Calculated properties

Q: What does r2SCAN meta-GGA give for tetragonal ordered Ba0.5Ca0.5F2 [P4/mmm, No. 123] ((001) plane strained biaxially by +3%) (remark: doubtful)?
A: The hole effective mass mh* harmonically averaged over directions is 2.585 m₀.

Task: estimate the revPBE result for trigonal VFeC [P3m1, No. 156] (ε_[0001] = +1.6%, uniaxial).
Answer: density of states within about 0.2 eV of the Fermi energy 0.918 states/eV per atom, avg. Fermi velocity vF 2.238 10⁵ m/s, electron spin polarization in an energy window around EF 20.54 %, largest single-site spin moment (m_max) 1.370 μB, strain energy per atom 2.120 meV per atom and σ_uniaxial (tensile > 0) 4.331 GPa

Task: estimate the WC result for a freestanding sheet of NbSeTe (remark: doubtful).
Answer: work function 5.3 eV

Task: estimate the DFT (PBE) result for a freestanding sheet of Ga2SeTe2.
Answer: E_f -0.2 eV per atom

Task: estimate the DFT (PBE) result for cubic Laves phase lanthanum dialuminide.
Answer: density of states within about 0.2 eV of the Fermi energy 0.647 states/eV per atom

Task: estimate the DFT (PBE) result for 1T-vanadium disulfide [P-3m1, No. 164] (constrained to the CrS2 lattice) (remark: doubtful).
Answer: density of states within about 0.2 eV of the Fermi energy 0.439 states/eV per atom and electron spin polarization in an energy window around EF 79.34 %

Task: estimate the DFT (PBE) result for tetragonal MnCuAl4 [I422, No. 97].
Answer: density of states within about 0.2 eV of the Fermi energy 0.370 states/eV per atom, electron spin polarization in an energy window around EF 45.63 % and largest single-site spin moment (m_max) 1.220 μB

Q: What does DFT (PBE) give for cubic cesium thallium trichloride [Fm-3m, No. 225] (ε_[111] = +2%, uniaxial)?
A: The atomic volume is 37 Å^3/atom.

Task: estimate the rev-vdW-DF2 result for GeVCSn [R3m].
Answer: E_f 0.4 eV per atom

In experiments on SnS2 (P-3m1), the highest zone-centre phonon is 339 cm⁻¹ (single crystal, room-temperature far-infrared reflectivity).
Task: estimate the PBE+D3(BJ) result for 4H-tin(IV) sulfide (remark: without LO-TO splitting).
Answer: top zone-centre optical mode 352 1/cm

Q: What does DFT-LDA give for orthorhombic TiSi2O6 [C222, No. 21] (shear strain of +3% between the [001] and [100] directions)?
A: The strain energy per atom is -0.277 meV per atom and the τ is 0.033 GPa.

Q: What does SevenNet-0 (machine-learned potential) give for monoclinic BaSrIn2O5 [Cc, No. 9] (remark: without LO-TO splitting)?
A: The top zone-centre optical mode is 601 1/cm.

Experimentally, NiFe (P4/mmm) has a volume of 11.49 Å³/atom (diffraction).
Q: What does EAM (force field) give for cubic NiFe [Fd-3m, No. 227]?
A: The atomic volume is 11 Å^3/atom.

Task: estimate the DFT (PBEsol) result for orthorhombic Ga3AlN2P2 [Cmm2, No. 35].
Answer: a-axis length 7.011 angstrom, b-axis length 7.041 angstrom, cell parameter along the c axis 4.934 angstrom, mass per unit volume 4.447 g/cm3 and mean NN distance 2.070 angstrom

Q: What does DFT (PBEsol) give for GaBP2 [P3m1]?
A: The lowest zone-centre optic mode frequency (negative when imaginary) is 115.5 1/cm.

Task: estimate the DFT (PBEsol) result for RuFeS4 [P2/m] (+1% biaxial strain in the (010) plane) (remark: doubtful).
Answer: εs 25

Q: What does rev-vdW-DF2 give for hexagonal tungsten triselenide [P6/mmm, No. 191] (remark: doubtful)?
A: The energy difference ΔE with respect to the P-421m phase is 179.5 meV per atom.

Q: What does DFT (PBEsol) give for rhombohedral LiMg2Cd3O8 [R3m, No. 160]?
A: The E_f is -1.1 eV per atom.

Q: What does PET-OMat-S (machine-learned potential) give for KSrWNbO6 [F-43m]?
A: The lowest zone-centre optic mode frequency (negative when imaginary) is 24.00 1/cm.

Q: What does r2SCAN+rVV10 give for cubic lanthanum cobalt oxide (2.5 GPa) (remark: doubtful)?
A: The largest single-site spin moment (m_max) is 1.528 μB.

Q: What does DFT (PBEsol) give for tetragonal FeMn2CSn [P4/mmm, No. 123] (ε_[100] = -1.5%, uniaxial)?
A: The net spin moment is 0.7 μB per atom.

Q: What does revPBE give for hexagonal BaInBO3F2 [P-62c, No. 190]?
A: The atomic volume is 15 Å^3/atom.

Task: estimate the DFT (PBE) result for monoclinic GaAlN2O8 [C2, No. 5] ((001) plane strained biaxially by -1.6%).
Answer: atomic volume 11 Å^3/atom

Q: What does DFT (PBE) give for trigonal lanthanum yttrium oxide [P3m1, No. 156]?
A: The electron band mass is 1.03 m₀.